First-principles data

formula; symmetry; measured; functional; cell volume per atom [Å^3/atom]
USeAs; #129; volume = 22.11 Å³/atom (diffraction); PET-OMat-S (machine-learned potential); 22.0